Simulation summary

We ran DFT (r2SCAN) on Sr-site Ba (8-fold site) in Sr₂B₂S₅ in No. 1 (1-in-8 replacement) and found that its calculated width of the largest electronic gap close to E_F is 2.995 eV and its calculated occupied-unoccupied gap is 2.995 eV.
We ran DFT (LDA) on Pb-site Ge (next to 5 S and 1 Se) in SnPb₇S₆Se₂ in No. 2 (1-in-14 replacement) (remark: doubtful: the cells may differ in a second way, such as a distortion that only some of them made, so their differences needn't come from the stated change) and found that its calculated width of the largest electronic gap close to E_F is 0.531 eV and its calculated occupied-unoccupied gap is 0.531 eV.
We ran DFT-PBEsol on an atomically thin sheet of ordered ScOCl₀.₅Br₀.₅ and found that its calculated width of the largest electronic gap close to E_F is 3.303 eV and its calculated occupied-unoccupied gap is 3.303 eV.
We ran vdW-DF3-opt1 on antiferrodistortive TiSrO₃ and found that its calculated width of the largest electronic gap close to E_F is 1.989 eV and its calculated occupied-unoccupied gap is 1.989 eV. When it is measured, the band gap is 3.25 eV (perovskite, single crystal, 8 K, time-gated photoluminescence).